How well do first-principles methods describe Tl4PbSe3 (P4/ncc)?

Band gap
- calculated, r²SCAN+rVV10: 0.32 eV
- calculated, HSE06 hybrid DFT: 0.37 eV
- experiment: 0.34 eV (tetragonal, single crystal, ellipsometry / UV-vis diffuse reflectance)

Density
- calculated, r²SCAN+rVV10: 9.1 g/cm³
- experiment: 9.05 g/cm³ (tetragonal, experimental density)
- experiment: 9.067 g/cm³ (tetragonal, calculated from lattice parameters, X-ray)